Calculated properties

[rev-vdW-DF2] tsumoite (BiTe): formation energy = -0.2 eV/atom [experimental value: formation enthalpy = -34 kJ/mol (298 K, EMF of concentration cells)]
[r2SCAN+U] CrSc₃O₆ [R3̄]: formation energy = -3.6 eV/atom
[r2SCAN+rVV10] BiHg₂Ba [Fm3̄m]: formation energy = -0.6 eV/atom
[r2SCAN] NbMg₂N₃ [C2/c]: formation energy = -1.2 eV/atom
[r2SCAN] IrBi₂O₆ [P4₂/mnm]: formation energy = -1.0 eV/atom
[r2SCAN] V₃Si₂O₈ [P2₁/c]: formation energy = -2.7 eV/atom
[r2SCAN] NiMg₆ [P1̄]: formation energy = 0.0 eV/atom
[r2SCAN] CuPrGe₂ [Cmcm]: formation energy = -0.6 eV/atom
[r2SCAN] NaNbO3 [Pnma]: formation energy = -2.6 eV/atom [experimental value: NaNbO3 (orthorhombic, Pbcm): formation enthalpy = -1287 kJ/mol, or -2.668 eV/atom (298 K)]
[r2SCAN] Zn₅Au₅Nd₂ [Pmmm]: formation energy = -0.5 eV/atom
[r2SCAN+rVV10] Cs2WSe4 [Pnma]: formation energy = -1.0 eV/atom
[r2SCAN] ZrNbCF [R3m]: formation energy = -1.4 eV/atom